Simulation summary

A nanosheet of VTe2 (R3m, #160) (3L) was studied in r2SCAN+D3(BJ) (remark: doubtful), where its E_vac − E_VBM equals 5.1 eV. V_H⁰ in LiCa2TcH6 (Fm-3m, #225) (simulation box of 40 atoms) was studied in DD-RSH-CAM, where its calculated largest spacing between adjacent energy levels near the Fermi level equals 2.029 eV, its calculated energy of the lowest unoccupied state relative to the highest occupied state equals 2.029 eV, its net spin magnetisation per cell equals 1 Bohr magnetons and its max. atomic spin moment ms equals 0.084 Bohr magnetons. Within HSE06, V_Hf⁰ in HfZr3O8 (I-42m, #121) (simulation box of 48 atoms) is found to have a calculated largest spacing between adjacent energy levels near the Fermi level of 2.900 eV, a calculated energy of the lowest unoccupied state relative to the highest occupied state of 2.253 eV, a net spin magnetisation per cell of 4 Bohr magnetons and a max. atomic spin moment ms of 0.709 Bohr magnetons. Within r2SCAN+rVV10, the (100) surface of W4Cr5 (I4/mmm) (8.9 Å film) is found to have a surface energy of 4.1 J/m2. Within MACE-MPA-0 (machine-learned potential), Ba2Mg2ScBi4 (C2/m, #12) (remark: without LO-TO splitting) is found to have a highest optical phonon frequency at Γ of 236 cm-1. Nb4VGa3 (I4/mcm) was studied in r2SCAN, where its enthalpy of formation equals -0.4 eV per atom. Y6Ta12ON23 (Cm, #8) was studied in HISS, where its average DOS within approximately ±0.4 eV of the Fermi level equals 0.125 states/eV per atom. Within PET-MAD-S 1.6 (machine-learned potential), Nb3W4 (R-3m, #166) is found to have a c44 of 74.59 GPa, a VRH Poisson's ratio of 0.315, a polycrystalline longitudinal sound velocity of 4.444 km s⁻¹, a transverse sound velocity vt of the polycrystalline aggregate of 2.311 km s⁻¹ and an elastic-constant Debye temperature TD of 300.6 K. Within DD-PBE0, Se_S (site 2 of 6) in MgCd5S6 (P3m1, #156) (1 of 18 replaced) is found to have a calculated largest spacing between adjacent energy levels near the Fermi level of 2.621 eV and a calculated energy of the lowest unoccupied state relative to the highest occupied state of 2.621 eV. Ti_Sc (site 2 of 2) in Sc3ZrPd12 (P4/mmm, #123) (1 of 6 replaced) was studied in r2SCAN+rVV10, where its energy of substitution equals 0.7 eV. Co2Ni (I4/mmm, #139) was studied in PBEsol, where its average DOS within approximately ±0.2 eV of the Fermi level equals 1.113 states/eV per atom, its Fermi velocity averaged over the Fermi surface equals 3.101 10⁵ m/s, its spin polarisation in the vicinity of the Fermi level equals -71.89 % and its max. atomic spin moment ms equals 1.655 Bohr magnetons. Within HSE06, LaIn3Bi2 (001) (C2/c, #15) (thickness t = 4.6 Å) is found to have a calculated minimum direct band gap of 0.422 eV. Within BEEF-vdW, Mo_P in Cu3PSe4 (Pmn21, #31) (1 of 4 replaced) is found to have a net spin magnetisation per cell of 1 Bohr magnetons and a max. atomic spin moment ms of 0.796 Bohr magnetons. BaCuBSe3 (001) (C2/m, #12) (thickness t = 7.1 Å) was studied in HSE06, where its calculated minimum direct band gap equals 2.002 eV. Within HSE12s, FePt2Au (11-20) (R-3m, #166) (thickness t = 6.9 Å) is found to have an electron work function of 4.7 eV. MgHfPt2Bi2 (I-42d, #122) was studied in PBEsol, where its enthalpy of formation equals -0.6 eV per atom. The (001) surface of AuAg2Sn4 (C2/m) (11.0 Å film) was studied in r2SCAN (remark: doubtful), where its average DOS within approximately ±0.2 eV of the Fermi level equals 0.380 states/eV per atom. Within r2SCAN, KFeAgF6 (C2) (remark: doubtful) is found to have a directionally averaged hole effective mass (harmonic mean) of 7.234 m0. The (10-10) surface of Hf2Pd3In (P-3m1) (4.0 Å film) was studied in HSE06, where its average DOS within approximately ±0.2 eV of the Fermi level equals 0.416 states/eV per atom. The (010) surface of Pd3Sb2 (Ibam) (16.3 Å film) was studied in PBEsol, where its surface energy equals 0.7 J/m2. Mg3Pd12Al (P4/mmm, #123) was studied in r2SCAN+SOC, where its average DOS within approximately ±0.4 eV of the Fermi level equals 0.787 states/eV per atom. W_Pt in fct CoPt (1 of 16 replaced) was studied in PBEsol, where its average DOS within approximately ±0.4 eV of the Fermi level equals 1.184 states/eV per atom, its spin polarisation in the vicinity of the Fermi level equals -49.82 %, its net spin magnetisation per cell equals 31.03 Bohr magnetons and its max. atomic spin moment ms equals 1.800 Bohr magnetons. The (101) surface of Ir5Pt (P4/mmm) (10.6 Å film) was studied in MS-PBEl, where its electron work function equals 5.1 eV. Ni substituting for P in Mg2PN3 (Cmc21) (1 in 6) was studied in LDA, where its calculated largest spacing between adjacent energy levels near the Fermi level equals 2.510 eV and its calculated energy of the lowest unoccupied state relative to the highest occupied state equals 0.155 eV. Measurements on undoped Mg2PN3 (Cmc21) find a band gap of 5.3 eV (powder, N K-edge X-ray emission and absorption spectroscopy).